DFT results

Crystal & Symmetry & System & Method & Remark & Highest-frequency Γ mode without LO–TO splitting [cm⁻¹] & experiment \\
\hline
vacancy-ordered double perovskite Cs2TeBr6 & - & - & PBEsol & without LO-TO splitting & 193 & - \\
wurtzite AlN & - & at 20 GPa & LDA & without LO-TO splitting & 802 & AlN (F-43m): highest zone-centre phonon 646 cm⁻¹ (film, infrared spectroscopic ellipsometry) \\
Mg-Sr compound MgSr & Pm-3m & - & PET-OMAD-S (machine-learned potential) & without LO-TO splitting & 169 & - \\
TiW2Al & P4/mmm & - & r2SCAN & without LO-TO splitting & 359 & - \\
hexagonal Li3P & - & (0001) biaxial strain, ε = -2% & PET-OMat-S (machine-learned potential) & without LO-TO splitting & 503 & - \\
half-Heusler MgAuSn & F-43m & - & PBEsol & without LO-TO splitting & 211 & - \\
fluorite-type PtGa2 & Fm-3m & +3.38% shear, axes [110] and [001] & PET-OMat-S (machine-learned potential) & without LO-TO splitting & 152 & - \\
Co-Cu-Al compound CoCuAl2 & Fm-3m & - & EAM (force field) & without LO-TO splitting & 274 & - \\
ordered Ta0.5Nb0.5C & P-4m2 & - & PET-OMAD-S (machine-learned potential) & without LO-TO splitting & 718 & - \\
fluorite CdF2 & - & [001] axis strained uniaxially by -1% & PBEsol & without LO-TO splitting & 316 & unstrained CdF2 (Fm-3m): highest zone-centre phonon 315 cm⁻¹ (300 K, Raman scattering) \\
alpha-Sn & - & (001) biaxial strain, ε = +3% & PBEsol & without LO-TO splitting & 176 & Sn (diamond cubic (alpha-Sn), Fd-3m): highest zone-centre phonon 198 cm⁻¹ (film, 300 K, Raman spectroscopy) \\
niobium ruthenium carbide (Nb2RuC) & P63/mmc & - & MACE-MPA-0 (machine-learned potential) & without LO-TO splitting & 541 & - \\
rock-salt ScS & - & at 8 GPa & PBEsol & without LO-TO splitting & 368 & - \\
B2 HfRu & Pm-3m & - & PBEsol & without LO-TO splitting & 171 & - \\
ordered Ti0.5Zr0.5Ni & Fm-3m & at the lattice parameters of TiNi2Al & r2SCAN & without LO-TO splitting & 289 & - \\
hexagonal VB2 & - & - & PET-OMat-S (machine-learned potential) & without LO-TO splitting & 911 & - \\
pyrite-type RuS2 & Pa-3 & - & PET-OMAD-S (machine-learned potential) & without LO-TO splitting & 421 & - \\
L10 PtZn & - & at 5 GPa & LDA & without LO-TO splitting & 223 & - \\
ordered Nb0.5Ta0.5N & P-3m1 & - & r2SCAN & without LO-TO splitting & 513 & - \\
ordered Cd0.5Hg0.5Te & R3m & - & PET-OMAD-S (machine-learned potential) & without LO-TO splitting & 143 & - \\
cubic BaSnO3 & Pm-3m & at 5 GPa & PET-OMAD-S (machine-learned potential) & without LO-TO splitting & 653 & BaSnO3 (cubic perovskite, Pm-3m): highest zone-centre phonon 723 cm⁻¹ (single crystal, LO3 mode, flux-grown, far-IR spectroscopy) \\
AlSb & F-43m & - & LDA & without LO-TO splitting & 316 & highest zone-centre phonon 319 cm⁻¹ (infrared reststrahlen reflectivity) \\
B4C3 & R-3m & - & PBEsol & without LO-TO splitting & 1205 & - \\
cubic Ag2O & - & - & PBEsol & without LO-TO splitting & 566 & highest zone-centre phonon 540 cm⁻¹ (powder, 300 K, far-infrared absorption) \\